First-principles data

Calculations on ZrTe2S6 (C2/m) (-3% biaxial strain in the (001) plane, other dimensions held) with r2SCAN+D3(BJ) (remark: without LO-TO splitting) yield a top optical phonon of 323 cm⁻¹. Calculations on RbKAlF$_{5}$ (#47) with GGA-PBEsol (remark: without LO-TO splitting) yield a top optical phonon of 620 cm⁻¹. Calculations on BaAlAgGe$_{2}$ (#119) with GGA-PBEsol (remark: without LO-TO splitting) yield a top optical phonon of 259 cm⁻¹. With HISS, we obtain for ReRhCoSi (F-43m) (on the lattice of MnRhCoSi) (remark: without LO-TO splitting) a top optical phonon of 291 cm⁻¹. With PET-OMat-S (machine-learned potential), we obtain for Al$_{2}$STe$_{2}$ (#44) (remark: without LO-TO splitting) a top optical phonon of 456 cm⁻¹. With GGA-PBEsol, we obtain for Zn$_{3}$S$_{2}$Te (#156) (remark: without LO-TO splitting) a top optical phonon of 330 cm⁻¹. Calculations on Ag$_{2}$TlPO$_{4}$ (#121) with AM05 (remark: without LO-TO splitting) yield a top optical phonon of 923 cm⁻¹. Calculations on Nb$_{2}$W$_{5}$ (#166) (biaxial ε$_{∥}$ = -0.5%, (0001) plane) with GGA-PBEsol (remark: without LO-TO splitting) yield a top optical phonon of 244 cm⁻¹. With SevenNet-0 (machine-learned potential), we obtain for Rb2SeO2F4 (I4/mmm) (remark: without LO-TO splitting) a top optical phonon of 855 cm⁻¹. Calculations on Nb$_{2}$TiSiC$_{4}$ (#156) (uniaxial strain ε = +2.4% along [11-20]) with GGA-PBEsol (remark: without LO-TO splitting) yield a top optical phonon of 699 cm⁻¹. With r²SCAN, we obtain for LuMgPO (#166) (remark: without LO-TO splitting) a top optical phonon of 515 cm⁻¹. With HSE06, we obtain for WO3 (P4/nmm) (+4.5% shear strain between [001] and [110]) (remark: without LO-TO splitting) a top optical phonon of 1078 cm⁻¹. Calculations on BaMn$_{2}$Bi$_{2}$ (#139) (under 0.5 GPa pressure) with GGA-PBEsol (remark: without LO-TO splitting) yield a top optical phonon of 193 cm⁻¹. When BiVO4 (I41/amd) is measured, the highest zone-centre phonon is 858 cm⁻¹ (Raman). Calculations on tetragonal zircon bismuth vanadium tetraoxide (#141) with GGA-PBEsol (remark: without LO-TO splitting) yield a top optical phonon of 861 cm⁻¹. With CAM-B3LYP+SOC, we obtain for Al$_{3}$GaSb$_{2}$Bi$_{2}$ (#42) (uniaxial ε_[010] = -3%, ε$_{⊥}$ = 0) (remark: without LO-TO splitting) a top optical phonon of 343 cm⁻¹. With r²SCAN, we obtain for Au3VSSe3 (R3m) (on the lattice of Ag3VSSe3) (remark: without LO-TO splitting) a top optical phonon of 369 cm⁻¹. Calculations on LiRh$_{2}$NiC (#123) with GGA-PBEsol (remark: without LO-TO splitting) yield a top optical phonon of 629 cm⁻¹. Calculations on lithium zinc arsenide (LiZnAs) (#166) with r2SCAN+rVV10 (remark: without LO-TO splitting) yield a top optical phonon of 353 cm⁻¹. With GGA-PBEsol, we obtain for Cd$_{2}$Si$_{2}$BiAs$_{3}$ (#5) (remark: without LO-TO splitting) a top optical phonon of 362 cm⁻¹. With PET-MAD-S 1.6 (machine-learned potential), we obtain for Sc2SbTe (R3m) (remark: without LO-TO splitting) a top optical phonon of 215 cm⁻¹. Calculations on Na$_{2}$CdZn$_{3}$AlGaTe$_{8}$ (#1) with r²SCAN (remark: without LO-TO splitting) yield a top optical phonon of 313 cm⁻¹. With HSE06+D3(BJ), we obtain for Al2B (P-3m1) (on the lattice of Al2C) (remark: without LO-TO splitting) a top optical phonon of 661 cm⁻¹. When PtS2 (P-3m1) is measured, the highest zone-centre phonon is 343 cm⁻¹ (film, Raman). With rVV10, we obtain for 1T-platinum disulphide (biaxial ε$_{∥}$ = -3%, (10-10) plane) (remark: without LO-TO splitting) a top optical phonon of 328 cm⁻¹. With PET-OMat-S (machine-learned potential), we obtain for ordered PbGe$_{0.25}$Sn$_{0.75}$ (#215) (remark: without LO-TO splitting) a top optical phonon of 157 cm⁻¹. Calculations on Mn$_{2}$CdZnO$_{4}$ (#121) (at the lattice parameters of Mg$_{2}$CdZnO$_{4}$) with PET-OMat-S (machine-learned potential) (remark: without LO-TO splitting) yield a top optical phonon of 533 cm⁻¹. Calculations on Cs$_{2}$SnHgCl$_{6}$ (#148) with PET-OMAD-S (machine-learned potential) (remark: without LO-TO splitting) yield a top optical phonon of 228 cm⁻¹. With PET-MAD-S 1.6 (machine-learned potential), we obtain for Al$_{4}$AsSbBi$_{2}$ (#10) (remark: without LO-TO splitting) a top optical phonon of 264 cm⁻¹. Calculations on K$_{3}$Ag$_{3}$As$_{2}$ (#166) with GGA-PBEsol (remark: without LO-TO splitting) yield a top optical phonon of 243 cm⁻¹. With Stillinger-Weber (force field), we obtain for Hg$_{4}$SSe$_{2}$Te (#160) (remark: without LO-TO splitting) a top optical phonon of 330 cm⁻¹. With MACE-MPA-0 (machine-learned potential), we obtain for vanadium(II) oxide (VO) (#129) (shear strain of +2.25% between the [100] and [001] directions) (remark: doubtful: it relaxed to a cell whose proportions differ from the given one's by over 8%; without LO-TO splitting) a top optical phonon of 301 cm⁻¹. With r²SCAN, we obtain for BeZn3Hg2S5Se (Cm) (remark: without LO-TO splitting) a top optical phonon of 498 cm⁻¹. Calculations on WMoRu$_{3}$Ir$_{3}$ (#38) with PET-OMAD-S (machine-learned potential) (remark: without LO-TO splitting) yield a top optical phonon of 243 cm⁻¹.